First-principles data

## AsNbSn [P4/nmm], on the lattice of NbGeAs
r2SCAN results
electronic density of states near the Fermi level (within about 0.2 eV): 0.269 states/eV per atom

## Au<sub>2</sub>CoSc<sub>3</sub> [P4/mmm]
MGGAC results
calculated bandgap energy: 0.00 eV

## C<sub>8</sub>H<sub>20</sub>AuF<sub>6</sub>N<sub>4</sub>P [C2/m]
SevenNet-l3i5+D3(BJ) (machine-learned potential) results
V/N: 9.4 Å^3/atom
measured: volume 9.40 Å³/atom (90 K, diffraction)

## C<sub>6</sub>H<sub>2</sub>B<sub>2</sub>Cl<sub>2</sub>O<sub>4</sub> [P-1], at 2 GPa
PBEsol+D3(BJ) results
remark: doubtful
reciprocal of the direction-averaged inverse hole effective mass: 1.642 mₑ

## CoPd<sub>2</sub>Zr [P4/mmm]
PBEsol results
lowest q = 0 optical phonon frequency ν<sub>opt</sub> (minus sign if imaginary): 133.3 cm⁻¹

## CoMoNb [P3m1]
r2SCAN results
magnetization M: 0.49 μB/atom

## PuSe<sub>2</sub> [P4/nmm]
r2SCAN results
magnetization M: 1.64 μB/atom

## Br<sub>4</sub>GeLa<sub>4</sub>Si [P2/m]
HSE06+D3 results
shortest La nearest-neighbour distance: 3.048 Å
distance from La to its farthest first-shell neighbor: 3.091 Å